First-principles data

Cs2HfBr5I [I4mm]
functional: PBEsol
volume per atom: 36.4 Å^3/atom

Hf₃C₂N [I4/mmm, #139]
functional: optB86b-vdW
volume per atom: 12.1 Å^3/atom

ReTiMo₂Te₈ [Pmm2, #25]
functional: r2SCAN+rVV10
volume per atom: 25.9 Å^3/atom

Ti4S2Se5Te [P3m1]
functional: LDA
volume per atom: 19.7 Å^3/atom

VMn3In2C2 [P3m1]
functional: r2SCAN
volume per atom: 13.1 Å^3/atom

CaZr₂TeO₈ [Cmmm, #65], -3% biaxial strain in the (001) plane
functional: SevenNet-l3i5+D3(BJ) (machine-learned potential)
volume per atom: 12.6 Å^3/atom

Mg₂CdTi₃Ru₃Ir₃ [Imm2, #44]
functional: r2SCAN
volume per atom: 14.8 Å^3/atom

Rb₂LiIrI₆ [P3̄m1, #164], at 4 GPa
functional: HSE06
volume per atom: 31.8 Å^3/atom

CaTi₂Ir₂ [I4/mmm, #139], at 5 GPa
functional: PBEsol
volume per atom: 18.4 Å^3/atom

Sc3RuAg2 [P4/mmm]
functional: PBEsol
volume per atom: 18.1 Å^3/atom

rock-salt ScN [Fm3̄m, #225], +4.5% uniaxial strain along [111]
functional: HSEsol
volume per atom: 11.5 Å^3/atom
expt.: unstrained ScN (Fm-3m): volume = 11.46 Å³/atom (diffraction)

MgCdSe₂ [P4̄m2, #115]
functional: r2SCAN
volume per atom: 27.5 Å^3/atom

BaMg₃La₂ [P4/mmm, #123], -3% uniaxial strain along [110]
functional: r2SCAN
volume per atom: 34.1 Å^3/atom

PdSnSb [F4̄3m, #216]
functional: N12
volume per atom: 22.8 Å^3/atom

Y3Sc2InN6 [C2/m], +1.2% uniaxial strain along [010]
functional: PBEsol
volume per atom: 13.1 Å^3/atom

LiYAuIn [F-43m]
functional: PET-OMat-S (machine-learned potential)
volume per atom: 20.2 Å^3/atom

anti-rutile Ti₂N
functional: PET-OMAD-S (machine-learned potential)
volume per atom: 12.0 Å^3/atom
expt.: volume = 12.37 Å³/atom (diffraction)

InB₃N₄ [P4̄3m, #215]
functional: GFN1-xTB (tight binding)
volume per atom: 8.2 Å^3/atom

LiCuSc2Se4 [I-42m]
functional: PET-OMat-S (machine-learned potential)
volume per atom: 25.6 Å^3/atom

Ag₂CdGeS₂Te₂ [Fmm2, #42]
functional: HISS
volume per atom: 27.2 Å^3/atom

SrMgZn₂ [Amm2, #38]
functional: r2SCAN
volume per atom: 24.9 Å^3/atom

Ga₄NP₂Sb [P4̄m2, #115]
functional: LDA
volume per atom: 19.0 Å^3/atom

ScZr₂MgN [P4/mmm, #123], +1.6% biaxial strain in the (001) plane
functional: rSCAN
volume per atom: 18.7 Å^3/atom

FrKCl2 [R-3m]
functional: TPSS
volume per atom: 39.9 Å^3/atom